Calculated properties

When Mo3 Ti1 (space group No. 223) is calculated with MACE-MPA-0 (machine-learned potential), the shear modulus (Hill average) is 32.20 GPa, the Young's modulus (Hill average) is 91.88 GPa, the elastic constant C11 is 351.8 GPa, the elastic constant C12 is 138.4 GPa and the elastic constant C44 is 10.01 GPa. We ran SevenNet-0 (machine-learned potential) on Co1 Cu1 Mo2 (space group No. 123) and found that its shear modulus (Hill average) is 40.52 GPa, its Young's modulus (Hill average) is 116.4 GPa, its elastic constant C11 is 311.9 GPa, its elastic constant C12 is 276.5 GPa, its elastic constant C13 is 302.8 GPa and its elastic constant C33 is 449.5 GPa. We ran PET-OMAD-S (machine-learned potential) on Ge2 S3 Sn1 (space group No. 8) (remark: doubtful: it relaxed to a cell whose proportions differ from the given one's by over 8%) and found that its shear modulus (Hill average) is 24.43 GPa, its Young's modulus (Hill average) is 62.01 GPa, its Poisson's ratio (Hill average) is 0.269, its longitudinal speed of sound in a polycrystal is 4.022 km/s, its transverse speed of sound in a polycrystal is 2.261 km/s and its elastic Debye temperature is 272.1 K. We ran MACE-MPA-0 (machine-learned potential) on In6N5P (space group Cm) and found that its shear modulus (Hill average) is 37.94 GPa and its Young's modulus (Hill average) is 100.8 GPa. When Cd1 Li3 (space group No. 225) (using the Li₃Au cell parameters) is calculated with PET-OMAD-S (machine-learned potential), the shear modulus (Hill average) is 11.64 GPa, the Young's modulus (Hill average) is 32.07 GPa, the elastic constant C11 is 48.95 GPa, the elastic constant C12 is 41.43 GPa, the elastic constant C44 is 23.63 GPa and the Poisson's ratio (Hill average) is 0.378. We ran MACE-MPA-0+D3(BJ) (machine-learned potential) on Al1 In1 O4 Zn1 (space group No. 74) and found that its shear modulus (Hill average) is 74.64 GPa, its Young's modulus (Hill average) is 195.1 GPa, its Poisson's ratio (Hill average) is 0.307, its longitudinal speed of sound in a polycrystal is 6.862 km/s, its transverse speed of sound in a polycrystal is 3.621 km/s and its elastic Debye temperature is 537.1 K. When ilmenite NaNbO₃ is calculated with MACE-MPA-0 (machine-learned potential), the shear modulus (Hill average) is 35.60 GPa, the Young's modulus (Hill average) is 90.95 GPa, the elastic constant C11 is 169.3 GPa, the elastic constant C12 is 75.19 GPa, the elastic constant C13 is 21.59 GPa and the elastic constant C33 is 89.80 GPa. When Ga4PAs3 (space group Pmm2) is calculated with PET-MAD-S 1.6 (machine-learned potential), the shear modulus (Hill average) is 42.31 GPa, the Young's modulus (Hill average) is 104.5 GPa, the Poisson's ratio (Hill average) is 0.235, the Vickers hardness (empirical estimate) is 6.389 GPa, the longitudinal speed of sound in a polycrystal is 4.940 km/s and the transverse speed of sound in a polycrystal is 2.906 km/s. We ran SevenNet-0 (machine-learned potential) on Cu1 Pd1 Sn2 (space group No. 164) and found that its shear modulus (Hill average) is 15.37 GPa, its Young's modulus (Hill average) is 43.61 GPa, its elastic constant C11 is 100.0 GPa, its elastic constant C12 is 89.05 GPa, its elastic constant C13 is 73.67 GPa and its elastic constant C33 is 136.8 GPa. When NiAg2 (space group I4/mmm) is calculated with EAM (force field), the shear modulus (Hill average) is 38.75 GPa, the Young's modulus (Hill average) is 104.5 GPa, the elastic constant C11 is 176.9 GPa, the elastic constant C12 is 65.07 GPa, the elastic constant C13 is 101.2 GPa and the elastic constant C33 is 141.8 GPa. When SnGe4Se5 (space group R3m) is calculated with PET-OMat-S (machine-learned potential), the shear modulus (Hill average) is 19.92 GPa, the Young's modulus (Hill average) is 49.74 GPa, the elastic constant C11 is 76.70 GPa, the elastic constant C12 is 21.33 GPa, the elastic constant C13 is 23.52 GPa and the elastic constant C33 is 32.32 GPa. We ran PET-OMAD-S (machine-learned potential) on P1 Ta1 (space group No. 187) and found that its shear modulus (Hill average) is 112.2 GPa, its Young's modulus (Hill average) is 283.2 GPa, its elastic constant C11 is 268.0 GPa, its elastic constant C12 is 119.6 GPa, its elastic constant C13 is 167.1 GPa and its elastic constant C33 is 405.1 GPa. Measurements on GaSb (F-43m) find a shear modulus of 34.2 GPa (isotropic average of measured elastic constants), a Young's modulus of 88 GPa (zincblende, isotropic polycrystal average), a C11 of 88.34 GPa (single crystal, 300 K), a C12 of 40.23 GPa (single crystal, 300 K), a C44 of 43.22 GPa (zinc blende, single crystal, 296 K, ultrasound) and a Poisson's ratio of 0.248 (isotropic average of measured elastic constants). We ran PET-OMat-S+D3(BJ) (machine-learned potential) on zinc-blende GaSb (space group No. 216) and found that its shear modulus (Hill average) is 30.41 GPa, its Young's modulus (Hill average) is 75.56 GPa, its elastic constant C11 is 76.61 GPa, its elastic constant C12 is 35.00 GPa, its elastic constant C44 is 39.22 GPa and its Poisson's ratio (Hill average) is 0.242. When Ge1 Si5 (space group No. 156) (using the SnSi₅ cell parameters) is calculated with PET-OMat-S (machine-learned potential), the shear modulus (Hill average) is 54.93 GPa, the Young's modulus (Hill average) is 124.9 GPa, the elastic constant C11 is 137.4 GPa, the elastic constant C12 is 22.18 GPa, the elastic constant C13 is 14.10 GPa and the elastic constant C33 is 140.9 GPa. We ran SevenNet-l3i5 (machine-learned potential) on Al1 O6 Ti1 Y2 (space group No. 123) and found that its shear modulus (Hill average) is 76.04 GPa, its Young's modulus (Hill average) is 202.9 GPa, its elastic constant C11 is 310.8 GPa, its elastic constant C12 is 174.0 GPa, its elastic constant C13 is 122.7 GPa and its elastic constant C33 is 373.9 GPa. When BaPdO2 (space group P4/mmm) is calculated with SevenNet-l3i5 (machine-learned potential), the shear modulus (Hill average) is 46.08 GPa, the Young's modulus (Hill average) is 118.8 GPa, the highest zone-centre vibration of the computed cell is 510.3 cm⁻¹, the Poisson's ratio (Hill average) is 0.289, the longitudinal speed of sound in a polycrystal is 4.760 km/s and the transverse speed of sound in a polycrystal is 2.591 km/s. When Al4 As2 N1 P1 (space group No. 8) is calculated with MACE-MPA-0 (machine-learned potential), the shear modulus (Hill average) is 31.05 GPa, the Young's modulus (Hill average) is 83.46 GPa, the Poisson's ratio (Hill average) is 0.344, the Vickers hardness (empirical estimate) is 4.688 GPa, the longitudinal speed of sound in a polycrystal is 6.252 km/s and the transverse speed of sound in a polycrystal is 3.049 km/s. We ran MACE-MPA-0 (machine-learned potential) on Co2 Ni9 Pt1 (space group No. 123) and found that its shear modulus (Hill average) is 102.6 GPa, its Young's modulus (Hill average) is 266.8 GPa, its elastic constant C11 is 313.5 GPa, its elastic constant C12 is 176.4 GPa, its elastic constant C13 is 176.7 GPa and its elastic constant C33 is 311.2 GPa. We ran DFT (PBEsol) on In2NAs (space group P-4m2) (on the lattice of In2NP) and found that its shear modulus (Hill average) is 22.37 GPa, its Young's modulus (Hill average) is 62.71 GPa, its elastic constant C11 is 142.1 GPa, its elastic constant C12 is 87.31 GPa, its elastic constant C13 is 94.35 GPa and its elastic constant C33 is 121.7 GPa. We ran SevenNet-0 (machine-learned potential) on WMoIrPt (space group Pmm2) and found that its shear modulus (Hill average) is 70.55 GPa, its Young's modulus (Hill average) is 196.5 GPa, its Poisson's ratio (Hill average) is 0.393, its longitudinal speed of sound in a polycrystal is 4.715 km/s, its transverse speed of sound in a polycrystal is 1.980 km/s and its elastic Debye temperature is 268.0 K. When Ga3InSb4 (space group P3m1) is calculated with PET-MAD-S 1.6 (machine-learned potential), the shear modulus (Hill average) is 26.98 GPa, the Young's modulus (Hill average) is 67.77 GPa, the elastic constant C11 is 85.25 GPa, the elastic constant C12 is 29.80 GPa, the elastic constant C13 is 21.39 GPa and the elastic constant C33 is 100.8 GPa. We ran DFT (PBE) on Al1 As1 Bi1 In1 (space group No. 6) and found that its shear modulus (Hill average) is 21.69 GPa, its Young's modulus (Hill average) is 55.71 GPa, its Poisson's ratio (Hill average) is 0.284, its longitudinal speed of sound in a polycrystal is 3.558 km/s, its transverse speed of sound in a polycrystal is 1.954 km/s and its elastic Debye temperature is 206.2 K. Experimentally, TiO2 (P42/mnm) has a shear modulus of 112.4 GPa (rutile, 298 K, isotropic average), a Young's modulus of 283 GPa (rutile, ceramic), a C11 of 273 GPa (rutile, single crystal, 293 K), a C12 of 177.96 GPa (rutile, single crystal, 298 K) and a C13 of 149.6 GPa (rutile, single crystal, 298 K, adiabatic). We ran LDA+U on rutile TiO₂ (space group No. 136) and found that its shear modulus (Hill average) is 110.7 GPa, its Young's modulus (Hill average) is 288.5 GPa, its elastic constant C11 is 295.1 GPa, its elastic constant C12 is 225.6 GPa and its elastic constant C13 is 171.5 GPa. Measurements on CdS (P63mc) find a shear modulus of 15 GPa (hexagonal, polycrystal, 293 K), a Young's modulus of 42 GPa, a C11 of 81 GPa (hexagonal, single crystal), a C12 of 58.1 GPa (wurtzite, 300 K) and a C13 of 48 GPa (wurtzite, single crystal, isothermal, static bending and torsion). We ran r2SCAN meta-GGA on wurtzite CdS (space group No. 186) and found that its shear modulus (Hill average) is 16.88 GPa, its Young's modulus (Hill average) is 46.32 GPa, its elastic constant C11 is 84.25 GPa, its elastic constant C12 is 51.88 GPa and its elastic constant C13 is 44.64 GPa. When Cu2 Ga1 O4 Sc1 (space group No. 12) is calculated with DFT (PBEsol), the shear modulus (Hill average) is 49.54 GPa, the Young's modulus (Hill average) is 134.2 GPa, the Poisson's ratio (Hill average) is 0.354, the longitudinal speed of sound in a polycrystal is 6.395 km/s and the transverse speed of sound in a polycrystal is 3.037 km/s. We ran PET-OMAD-S (machine-learned potential) on Al2 Ga1 N3 (space group No. 119) and found that its shear modulus (Hill average) is 109.1 GPa, its Young's modulus (Hill average) is 274.8 GPa, its elastic constant C11 is 368.0 GPa, its elastic constant C12 is 57.19 GPa, its elastic constant C13 is 147.4 GPa and its elastic constant C33 is 272.8 GPa. We ran PET-OMat-S (machine-learned potential) on Al1 N2 W1 (space group No. 164) and found that its shear modulus (Hill average) is 198.6 GPa, its Young's modulus (Hill average) is 490.8 GPa, its elastic constant C11 is 558.1 GPa, its elastic constant C12 is 177.7 GPa, its elastic constant C13 is 150.4 GPa and its elastic constant C33 is 722.5 GPa. We ran DFT (PBEsol) on rock-salt GeSe and found that its shear modulus (Hill average) is 50.15 GPa, its Young's modulus (Hill average) is 120.7 GPa, its energy relative to the R3m structure is 4.95 meV/atom, its Poisson's ratio (Hill average) is 0.203, its longitudinal speed of sound in a polycrystal is 4.786 km/s and its transverse speed of sound in a polycrystal is 2.921 km/s. We ran PET-OMAD-S (machine-learned potential) on C7 Mo2 Si5 (space group No. 160) and found that its shear modulus (Hill average) is 102.5 GPa, its Young's modulus (Hill average) is 265.6 GPa, its elastic constant C11 is 375.0 GPa, its elastic constant C12 is 125.8 GPa, its elastic constant C13 is 120.4 GPa and its elastic constant C33 is 479.4 GPa. When BaGa2Al2 (space group C2/m) is calculated with SevenNet-l3i5 (machine-learned potential), the shear modulus (Hill average) is 15.10 GPa and the Young's modulus (Hill average) is 40.98 GPa. We ran PET-OMat-S (machine-learned potential) on B2 RuSi and found that its shear modulus (Hill average) is 117.8 GPa, its Young's modulus (Hill average) is 305.2 GPa, its elastic constant C11 is 493.7 GPa, its elastic constant C12 is 126.0 GPa, its elastic constant C44 is 86.76 GPa and its Poisson's ratio (Hill average) is 0.295. We ran rigid-ion Morse (force field) on Zn4GeSiO8 (space group P3m1) and found that its shear modulus (Hill average) is 36.67 GPa, its Young's modulus (Hill average) is 99.47 GPa, its elastic constant C11 is 140.0 GPa, its elastic constant C12 is 99.03 GPa, its elastic constant C13 is 65.99 GPa and its elastic constant C33 is 339.0 GPa.